| compound | symmetry | case | lab value | theory | remark | result |
|---|---|---|---|---|---|---|
| tetragonal FrNa<sub>2</sub>AsS<sub>4</sub> | I-42m | +0.75% biaxial strain in the (100) plane | - | r²SCAN | - | lowest optical phonon at the zone centre (negative if imaginary) 42.03 cm⁻¹; mean electronic relative permittivity 3.542; long-wavelength refractive index (mean over directions) 1.882 |
| tetragonal ordered Sn<sub>0.8</sub>Ge<sub>0.2</sub>Te | I4 | +2.25% shear strain between [100] and [001] | - | HSE | - | calculated smallest direct gap 0.431 eV; energy relative to the unstrained cell -1.786 meV/atom; shear stress -0.081 GPa |
| rhombohedral CdIn<sub>2</sub>SnO<sub>6</sub> | R3 | - | - | r²SCAN | - | lattice constant a 5.515 Å; lattice constant c 14.62 Å; density 7.198 g/cm³; mean distance to the nearest neighbour 2.105 Å; shortest distance from Cd to its first shell of neighbours 2.207 Å; longest distance from Cd to its first shell of neighbours 2.477 Å |
| monoclinic Cu<sub>2</sub>MnGeSe<sub>3</sub>Te | Cm | - | - | r²SCAN | - | mean distance from the Mn site to its 4 nearest neighbours 2.596 Å |
| cubic MoMn<sub>2</sub>Si | Fm-3m | - | - | PET-OMAD-S (machine-learned potential) | - | volume 11.7 Å³/atom |
| monoclinic Be<sub>2</sub>Si<sub>2</sub>Bi<sub>3</sub>Sb | C2 | - | - | GGA-PBEsol | - | shear modulus (Hill average) 34.10 GPa; Young's modulus (Hill average) 84.53 GPa; Poisson's ratio (Hill average) 0.239; longitudinal speed of sound in a polycrystal 3.897 km/s; transverse speed of sound in a polycrystal 2.281 km/s |
| orthorhombic CuBiZrS<sub>4</sub> | Imma | at 2 GPa | - | GGA-PBEsol | - | volume 21.0 Å³/atom |
| wurtzite AlAs | - | - | AlAs (F-43m): density 3.79 g/cm³ (298 K) | r²SCAN | - | density 3.700 g/cm³; mean distance to the nearest neighbour 2.456 Å; lattice constant a 4.004 Å; lattice constant c 6.587 Å; shortest distance from Al to another atom 2.456 Å |
| monoclinic TaNbTiSi<sub>6</sub> | P2 | - | - | AM05 | - | density of states within about 0.2 eV of the Fermi level 0.247 states/eV per atom |
| tetragonal ordered Mg<sub>0.4</sub>Cd<sub>0.6</sub>Se | I-4m2 | +0.5% biaxial strain in the (001) plane | - | DD-r2SCANH | - | calculated band gap 2.80 eV |
| tetragonal W<sub>2</sub>IrNi | P4/mmm | - | - | revTPSS | - | energy of formation -0.07 eV/atom |
| monoclinic Au<sub>2</sub>HgSiS<sub>3</sub>Te | Cm | +1.5% biaxial strain in the (001) plane | - | SCAN+rVV10 | - | energy relative to the unstrained cell 0.978 meV/atom; mean in-plane stress, positive in tension 0.276 GPa |
| rhombohedral ordered GeS<sub>0.6</sub>Se<sub>0.4</sub> | R-3m | - | - | r²SCAN | - | bulk modulus 66 GPa |
| monoclinic Pt<sub>3</sub>TeS<sub>2</sub>Se<sub>3</sub> | Cm | -1% uniaxial strain along [010] | - | rVV10 | - | lowest optical phonon at the zone centre (negative if imaginary) 64.80 cm⁻¹ |
| Ta2Se3 | P21/m | +2.4% biaxial strain in the (100) plane | - | GGA-PBEsol | without LO-TO splitting | top optical phonon 274 cm-1 |
| tetragonal TiPtPd<sub>2</sub> | P4/mmm | on the lattice of HfPtPd2 | - | r2SCAN+rVV10 | doubtful: the average over energy may be far from the value at the Fermi level itself, and can even change the other way | density of states within about 0.2 eV of the Fermi level 0.420 states/eV per atom; mean Fermi velocity 2.396 10⁵ m/s |
| trigonal B<sub>2</sub>NP | P3m1 | +3% biaxial strain in the (10-10) plane | - | HSE | - | calculated band gap 0.97 eV |
| cubic Sc<sub>2</sub>PtPd | Fm-3m | - | - | GGA-PBEsol | - | density of states within about 0.2 eV of the Fermi level 0.669 states/eV per atom; mean Fermi velocity 5.643 10⁵ m/s; Drude plasma energy (mean over directions) 6.025 eV; resistivity times mean free path, ρλ (mean over directions) 8.444 10⁻¹⁶ Ω m² |
| monoclinic IrAgTe<sub>4</sub> | P2/m | at 1 GPa | - | GGA-PBEsol | - | density of states within about 0.2 eV of the Fermi level 0.381 states/eV per atom |
| NiAs-type SnCu | - | - | volume 19.33 Å³/atom (diffraction) | r2SCAN+rVV10 | - | volume 18.4 Å³/atom |
| AlB3N4 | P-43m | - | - | PET-OMAD-S (machine-learned potential) | - | mean lattice thermal conductivity at 300 K 141.8 W/(m K); mean lattice thermal conductivity at 300 K with a single isotope of each element 150.3 W/(m K) |
| orthorhombic V<sub>6</sub>RuMo | Amm2 | - | - | r²SCAN | - | phonon-limited resistivity at 300 K 20.7 μΩ cm |
| Ti3NiPd2Ge3 | Amm2 | - | - | r²SCAN | - | density of states within about 0.4 eV of the Fermi level 0.598 states/eV per atom; highest zone-centre vibration of the computed cell 281.8 cm⁻¹; energy of mixing from TiPdGe and TiNiGe in the P-62m structure 2.759 meV/atom |
| orthorhombic NbZr<sub>3</sub>C<sub>2</sub>N<sub>2</sub> | Cmmm | - | - | optB88-vdW | - | volume 12.1 Å³/atom |